DFT results

With r2SCAN meta-GGA, we obtain for Ga2Se3 (P61) a bulk modulus B_0 of 33 GPa. In experiments on Ga2Se3 (Cc), the bulk modulus is 51 GPa (powder, high-pressure X-ray diffraction).
Calculations on CuRu2O6 (P321) with r2SCAN meta-GGA yield a bulk modulus B_0 of 234 GPa.
Calculations on W4ReSi10 (I4/mmm) with r2SCAN meta-GGA yield a bulk modulus B_0 of 236 GPa.
Calculations on gamma2-AuZn3 with r2SCAN meta-GGA yield a bulk modulus B_0 of 117 GPa.
With r2SCAN meta-GGA, we obtain for Ca4Pt3TiO12 (R-3) a bulk modulus B_0 of 148 GPa.
With r2SCAN meta-GGA, we obtain for GdNb2O6 (P-1) a bulk modulus B_0 of 125 GPa.
With r²SCAN+rVV10, we obtain for PtIn2O4 (P21/c) a bulk modulus B_0 of 168 GPa.
Calculations on CeB2 (P6/mmm) with r2SCAN meta-GGA yield a bulk modulus B_0 of 153 GPa.
With r2SCAN meta-GGA, we obtain for PbCd3Ti4O12 (R-3) a bulk modulus B_0 of 55 GPa.
With DFT (PBEsol), we obtain for YRhAsO (P4/nmm) a bulk modulus B_0 of 114 GPa.
With r²SCAN+rVV10, we obtain for CoSn8 (P-62m) a bulk modulus B_0 of 55 GPa.
With DFT (PBEsol), we obtain for MgAl2O4 spinel (Fd-3m) a bulk modulus B_0 of 190 GPa. In the lab, it shows a bulk modulus of 194 GPa (300 K).
With r2SCAN meta-GGA, we obtain for Co4GaGe3 (R3) a bulk modulus B_0 of 172 GPa.
Calculations on Hf6Zr3N (Cmc21) with r2SCAN meta-GGA yield a bulk modulus B_0 of 117 GPa.
With r2SCAN meta-GGA, we obtain for Pt3Cu4Be16Ge (R3m) a bulk modulus B_0 of 164 GPa.
Calculations on BaCeTiN3 (P21/c) with r2SCAN meta-GGA yield a bulk modulus B_0 of 90 GPa.
With r²SCAN+D4, we obtain for La3C12As2 (P-3m1) a bulk modulus B_0 of 117 GPa.
Calculations on Sc2Zr2GeSi2Se (Pmmn) with r2SCAN meta-GGA yield a bulk modulus B_0 of 104 GPa.
With r2SCAN meta-GGA, we obtain for Zr2Fe3Al (P63/mmc) a bulk modulus B_0 of 129 GPa.
With r²SCAN+rVV10, we obtain for Cs7Ga9S16 (P2) a bulk modulus B_0 of 18 GPa.
With r²SCAN+rVV10, we obtain for half-Heusler FeTiTe a bulk modulus B_0 of 162 GPa.
Calculations on Cs3KAu2Br2 (P4/mmm) with r²SCAN+rVV10 yield a bulk modulus B_0 of 19 GPa.
Calculations on Ti2TaC2N (P-3m1) with r2SCAN meta-GGA yield a bulk modulus B_0 of 296 GPa.
With r2SCAN meta-GGA, we obtain for Ta3V2BeSi3 (Pnma) a bulk modulus B_0 of 210 GPa.